RhCuNa2Cl6 [R3] by r²SCAN (remark: without LO-TO splitting) => highest zone-center phonon frequency 316 cm⁻¹
Hf2Ta3Rh [R-3m] by GGA-PBEsol => formation energy -0.28 eV per atom
In2SnTi5O2 [I4/mmm] by MACE-MPA-0 (machine-learned potential) => shear modulus (Hill average) 35.76 GPa, Young's modulus (Hill average) 97.90 GPa, highest zone-centre vibration of the computed cell 418.9 cm⁻¹, Poisson's ratio (Hill average) 0.369, longitudinal speed of sound in a polycrystal 5.158 km/s, transverse speed of sound in a polycrystal 2.351 km/s
Ge3N2 [R-3m] by GGA-PBEsol => density of states within about 0.2 eV of the Fermi level 0.290 states/eV per atom
AlAsO4 [I-4] by MACE-MPA-0 (machine-learned potential) => bulk modulus 22 GPa [experiment: AlAsO4 (low-quartz type, P3121): bulk modulus 36 GPa (single crystal, single-crystal X-ray diffraction in diamond-anvil cell)]
HgHfTe2 [R-3m] by vdW-DF3-opt1 => volume 34.1 Å³ per atom
ordered Sn0.5Ge2.5Pb [Cmm2] by LDA (remark: without LO-TO splitting) => highest zone-center phonon frequency 238 cm⁻¹
NbWS2Se2 [P-6m2] by r2SCAN+D3(BJ) => formation energy -0.93 eV per atom
ordered Cd0.6Hg0.4S0.2Se0.8 [R3m] by SevenNet-l3i5 (machine-learned potential) => volume 29.5 Å³ per atom
PdNi2Ge4 [R-3m], +4.5% biaxial strain in the (0001) plane, other dimensions held by r2SCAN+rVV10 => calculated band gap 0.00 eV
MoHf2 [P-3m1] by LDA => density of states within about 0.2 eV of the Fermi level 1.198 states/eV per atom
SnSi2C [R3m] by SG4 => volume 17.7 Å³ per atom
SnAuAg3 [Cm] by r²SCAN => volume 18.5 Å³ per atom
magnesium orthostannate (Mg2SnO4) [Pbam] by SOGGA => highest zone-centre vibration of the computed cell 678.2 cm⁻¹
Ga2C [P63/mmc] by GGA-PBEsol => lowest optical phonon at the zone centre (negative if imaginary) 62.61 cm⁻¹
Mo3Nb2Ta [P2/m] by HSE06 => calculated band gap 0.00 eV